DFT results

HSE06 predicts that RaLi4Sb2 [R-3m] (biaxially strained by -0.5% in the (0001) plane) has a calculated band gap of 0.98 eV. HSE06 gives AgYPbS2Se [Cmcm] (in the BaYAgS2Se lattice) a mean nearest-neighbour (NN) spacing of 2.681 angstrom and a mean distance between the lead site and the 10 closest atoms of 3.418 angstrom. HSE06+D3(BJ) predicts that Cu2SbAsS8 [C2] has a calculated band gap of 1.54 eV. MACE-MPA-0 (machine-learned potential) gives Al3B2P3As2 [R3m] a B0 of 98 GPa. PET-OMAD-S (machine-learned potential) gives Pb3HgS3Se [Pmmm] a cell volume per atom of 25.0 Å^3/atom. optB88-vdW+U predicts that CuSrO6I [P312] (remark: doubtful) has a hole effective mass mh* harmonically averaged over directions of 4.939 m0. PET-OMat-S (machine-learned potential) predicts that GeSiC [P-3m1] has a cell volume per atom of 14.9 Å^3/atom. r2SCAN predicts that ordered Ga0.75Al0.25P0.75Sb0.25 [Amm2] has a crystallographic density Dx of 4.179 g/cm³, a mean nearest-neighbour (NN) spacing of 2.402 angstrom, a lattice parameter along the a axis of 3.980 angstrom, a b-axis length of 7.979 angstrom, a cell parameter along the c axis of 11.28 angstrom and a mean distance between the antimony site and the 4 closest atoms of 2.558 angstrom. PET-OMAD-S (machine-learned potential) predicts that A15 IrV3 (ε_biax = +3.6% in the (111) plane, all other strains zero) has a strain energy of 53.10 meV/atom and an average in-plane stress (σxx + σyy)/2 (tensile > 0) of 16.72 GPa. optB88-vdW predicts that ordered In0.25Ga0.5Al0.25As [I-4] has a calculated minimum direct band gap of 0.475 eV. OFR2 predicts that AlB2-type ScB2 [P6/mmm] (+1.5% [0001] uniaxial strain) has a DOS near EF (about ±0.2 eV) of 0.308 states/eV per atom, an average Fermi velocity of 6.024 10⁵ m/s, a strain energy of 2.468 meV/atom and a tension-positive uniaxial stress of 5.420 GPa. optPBE-vdW predicts that Zn3N2 [C2/m] has a calculated band gap of 0.00 eV. When Zn3N2 (Ia-3) is measured, the optical gap is 1.28 eV (film, optical transmission). HISS predicts that HfS [I41md] (biaxially strained by -1% in the (001) plane) has a cell volume per atom of 16.7 Å^3/atom. r2SCAN gives rutile HfO2 (biaxially strained by +1% in the (001) plane) a strain component in the direction normal to (001) of -0.610 %. optB88-vdW gives ZnPd2Sc2 [Immm] (in the Sc2Ni2Zn lattice) a calculated band gap of 0.00 eV. PBEsol predicts that Sr2Si3Al5 [P-4m2] (remark: without LO-TO splitting) has a top zone-centre optical mode of 366 cm^-1. PBEsol predicts that CdPbBaO2Br2 [Cm] has an electron effective mass m* of 0.87 m0. PET-MAD-S 1.6+D3(BJ) (machine-learned potential) gives HfMgF6 [Fm-3m] a GH of 40.39 GPa, an E_VRH of 103.9 GPa, a second-order elastic constant C11 of 206.1 GPa, a second-order elastic constant C12 of 18.26 GPa, a second-order elastic constant C44 of 21.08 GPa and a Poisson's ratio (Hill) of 0.286. PBEsol predicts that KNa2At3 [P-3m1] (remark: without LO-TO splitting) has a top zone-centre optical mode of 154 cm^-1. SCAN0 predicts that ordered In0.25Ga0.25Al0.5N [P-42m] has a calculated band gap of 4.10 eV. r2SCAN predicts that In2AlGaB2As6 [P1] (on the lattice of In2AlGaB2P6) has a softest optical mode frequency at q = 0 (negative if unstable) of 48.55 cm^-1. r2SCAN predicts that ordered Ga0.5Al0.5P0.25As0.75 [Fmm2] (biaxially strained by -0.75% in the (001) plane) has a cell volume per atom of 22.0 Å^3/atom. PET-MAD-S 1.6+D3(BJ) (machine-learned potential) predicts that Rb2HfCl4Br2 [I4/mmm] (remark: without LO-TO splitting) has a top zone-centre optical mode of 323 cm^-1. LDA gives Pt2RhSc [P4/mmm] (in the ScRhAu2 lattice) a calculated band gap of 0.00 eV.